First-principles data

NiPd4Cu [P-3m1] by DFT (r2SCAN) => atomic volume 13.9 Å3/atom
TaRh2B2 [P31] by DFT (r2SCAN) => atomic volume 12.2 Å3/atom
SiAsSe [P21/c] by r2SCAN+rVV10 => atomic volume 24.9 Å3/atom
Ac2O3 (actinium(III) oxide) [P-3m1] by DFT (r2SCAN) => atomic volume 18.4 Å3/atom; vs experiment: volume 18.16 Å³/atom (diffraction)
GeV2O4(OH)2 [Pnma] by DFT (r2SCAN) => atomic volume 9.1 Å3/atom
UNi4As2 [P42/mnm] by DFT (r2SCAN) => atomic volume 14.0 Å3/atom
Ba26YO26N [P-3m1] by DFT (r2SCAN) => atomic volume 21.1 Å3/atom
La2TiO5 [C2/c] by hybrid DFT (HSE06) => atomic volume 16.8 Å3/atom; vs experiment: La2TiO5 (Pnma): volume 15.47 Å³/atom (diffraction)
SmInS2 [R-3m] by hybrid DFT (HSE06) => atomic volume 27.0 Å3/atom
Ni2Ga2Ge [P-3m1] by DFT (r2SCAN) => atomic volume 13.8 Å3/atom
CuSbTe [Cm] by DFT (r2SCAN) => atomic volume 28.4 Å3/atom
CoNi3Ge2Si2 [Pmn21] by DFT (r2SCAN) => atomic volume 12.5 Å3/atom
ScSe3 [P21/m] by rev-vdW-DF2 => atomic volume 23.2 Å3/atom
ScHfAsS2 [R-3m] by r2SCAN+D4 => atomic volume 22.2 Å3/atom
Sc3Bi2N2 [R-3m] by r2SCAN+D4 => atomic volume 18.6 Å3/atom
Sr11O10S [R-3m] by DFT (r2SCAN) => atomic volume 18.0 Å3/atom
Sr2BiGaO6 [P21/c] by hybrid DFT (HSE06) => atomic volume 12.9 Å3/atom
PbMg3O2(BO3)2 [P21/c], no spin by r2SCAN+rVV10 => atomic volume 10.3 Å3/atom
Na2LiCuMg2Te4 [C2/m] by r2SCAN+rVV10 => atomic volume 26.6 Å3/atom
ScF2 (scandium(II) fluoride) [P21/c] by DFT (r2SCAN) => atomic volume 13.7 Å3/atom
RbZn3GaS5 [P2221] by DFT (r2SCAN) => atomic volume 21.6 Å3/atom
Cs12Ag5BiAuTa5Te20Se4 [F222] by r2SCAN+rVV10 => atomic volume 39.2 Å3/atom
Zn3Al2Ge3P8 [I-43m] by r2SCAN+rVV10 => atomic volume 20.0 Å3/atom
Li12Mo5PoO24 [P1] by hybrid DFT (HSE06) => atomic volume 13.7 Å3/atom